| Formula | Symmetry | System | Method | Remark | Result | experimental value |
|---|---|---|---|---|---|---|
| In2Ga2BAs5 | Cm | - | HSE06 | - | a 13.24 angstrom; unit-cell edge length b 3.976 angstrom; c lattice constant 9.837 angstrom; ρ 5.516 g/cm^3; mean NN distance 2.346 angstrom; lattice angle β of the conventional cell 118.7 ° | - |
| hexagonal Li3Sb | P63/mmc | +3.6% biaxial strain in the (0001) plane | LDA | - | computed energy band gap 0.5 eV | unstrained Li3Sb (α, Na3As type, P63/mmc): band gap = 1.0 eV (thermal gap, approximate) |
| C6 Cr1 Ge3 Ta2 | P3m1, trigonal | - | r2SCAN | - | formation energy from the elements 0.3 eV/atom | - |
| Al4 Ga1 N2 Sb3 | R3m, rhombohedral | - | r2SCAN | - | formation energy from the elements 0.0 eV/atom | - |
| TaW3Cu2 | Cmmm | - | PBEsol | - | D(E) averaged from about 0.2 eV below to about 0.2 eV above E<sub>F</sub> 0.660 states/eV per atom; G<sub>VRH</sub> 82.39 GPa; Hill-averaged Young's modulus 221.7 GPa; Poisson's ratio ν<sub>H</sub> in the Hill approximation 0.346; polycrystalline longitudinal sound velocity 4.647 km/s; v<sub>t</sub> (polycrystal) 2.257 km/s | - |
| Co1 Fe1 Mn5 Pt1 | Pmm2, orthorhombic | using the FeCoPtNi<sub>5</sub> cell parameters | PBEsol | doubtful | mean NN distance 2.444 angstrom; average distance from the Mn site to its 12 nearest neighbors 2.511 angstrom | - |
| ordered Zr<sub>0.75</sub>Ti<sub>0.25</sub>Sb<sub>0.5</sub>As<sub>0.5</sub> | P-6m2, hexagonal | P3m1 ordering, 15% unlike pairs | PBEsol | doubtful: a label or description may not fit the structure that was computed | D(E) averaged from about 0.4 eV below to about 0.4 eV above E<sub>F</sub> 0.366 states/eV per atom; energy measured from that of the P3m1 ordering with an unlike-pair fraction of 20% 0.995 meV/atom | - |
| Ba2 Ge1 Se4 | P2<sub>1</sub>/m, monoclinic | - | HSE06 | - | a 7.143 angstrom; unit-cell edge length b 7.127 angstrom; c lattice constant 9.172 angstrom; ρ 4.975 g/cm^3; mean NN distance 2.612 angstrom; lattice angle β of the conventional cell 108.5 ° | a = 6.996, b = 7.094, c = 9.174 Å (diffraction structure determination, on the paper's own axes) |
| β-WB | Cmcm | +1.2% biaxial strain in the (001) plane | PBEsol | - | cell volume per atom 10 Å^3/atom | unstrained WB (I41/amd): volume = 10.27 Å³/atom (diffraction) |
| indium(III) oxide | Pbca, orthorhombic | - | PBEsol | - | minimum optical phonon frequency ω<sub>min</sub> at the Γ point (imaginary modes negative) 58.81 cm^-1 | - |
| Al1 Pt12 Si3 | P4/mmm, tetragonal | - | mBEEF | - | D(E) averaged from about 0.4 eV below to about 0.4 eV above E<sub>F</sub> 0.360 states/eV per atom | - |
| Nb3 Si2 Sn2 Ti1 | P3m1, trigonal | - | r2SCAN | - | cell volume per atom 19 Å^3/atom | - |
| Ag2 Al4 Co1 Pt1 | P4mm, tetragonal | - | MS0 | - | D(E) averaged from about 0.2 eV below to about 0.2 eV above E<sub>F</sub> 0.252 states/eV per atom; electron spin polarization in an energy window around E<sub>F</sub> -0.79 %; maximum local spin moment 1.025 Bohr magnetons | - |
| Mo2In2C | P63/mmc | +2% biaxial strain in the (0001) plane | r2SCAN | - | D(E) averaged from about 0.2 eV below to about 0.2 eV above E<sub>F</sub> 0.531 states/eV per atom; strain-induced change in total energy 10.80 meV/atom; average in-plane stress (σ<sub>xx</sub> + σ<sub>yy</sub>)/2 (tensile > 0) 5.019 GPa | - |
| Cr7 V1 | I4/mmm, tetragonal | external pressure of 6 GPa | SevenNet-l3i5 (machine-learned potential) | - | cell volume per atom 12 Å^3/atom | - |
| In1 Pd6 V1 | P4/mmm, tetragonal | - | PBEsol | - | net spin moment 0.0 μB/atom | - |
| digallium pentatelluride | I4/m, tetragonal | +1% strain applied along the [100] axis | evGW0@r²SCAN | - | computed energy band gap 1.8 eV | Ga2Te5 (I4/m): smallest direct gap = 1.36 eV (film, optical absorption corrected for scattering) |
| Mo1 Re1 S4 | P-6m2, hexagonal | - | rev-vdW-DF2 | - | ρ 6.426 g/cm^3; mean NN distance 2.408 angstrom; a 3.175 angstrom; c lattice constant 12.15 angstrom; average distance from the S site to its 3 nearest neighbors 2.408 angstrom | - |
| RuIr2AgCu4 | R-3m | - | SevenNet-0 (machine-learned potential) | - | cell volume per atom 14 Å^3/atom | - |
| C1 Pb1 Ta3 | Cmcm, orthorhombic | - | HISS | - | D(E) averaged from about 0.2 eV below to about 0.2 eV above E<sub>F</sub> 0.400 states/eV per atom | - |
| H2 O5 V2 | C2/m, monoclinic | (001) in-plane biaxial strain of -1.2% | PBEsol+DMFT | - | computed energy band gap 0.0 eV | H2 O5 V2 (C2/m): optical gap = 1.2 eV (nanostructure, absorption onset from reflectance) |
| Br4 Cl2 Cs2 Rh1 | I4/mmm, tetragonal | - | SevenNet-0 (machine-learned potential) | - | formation energy from the elements -1.3 eV/atom | - |
| ZrIrCo4 | F-43m | +1.5% uniaxial strain along [001] | HISS | - | computed energy band gap 0.0 eV | - |
| Ni1 P2 U1 | P4/nmm, tetragonal | (001) in-plane biaxial strain of +1.5% | PBEsol | - | a 3.751 angstrom; c lattice constant 8.794 angstrom; ρ 9.628 g/cm^3; mean NN distance 2.521 angstrom; smallest first-neighbour distance of uranium 2.806 angstrom; largest U–ligand distance in the first coordination shell 2.975 angstrom | - |